Computed values

* LuIn$_2$Ga (No. 123), -0.8% uniaxial strain along [100]: WC density of states within about 0.2 eV of the Fermi energy 0.402 states/eV per atom, mean magnitude of the group velocity on the Fermi surface 7.348 10⁵ m/s
* VCrP8 (C2): AM05 atomic volume 15 Å³ per atom
* hcp Al, -1% biaxial strain in the (0001) plane: r²SCAN atomic volume 16 Å³ per atom; vs measured: unstrained Al (Fm-3m): volume = 16.60 Å³/atom (diffraction)
* Mg$_2$TiGeO$_6$ (No. 146), -1% uniaxial strain along [0001]: rigid-ion Morse (force field) strain energy 0.820 meV/atom, tension-positive uniaxial stress -2.562 GPa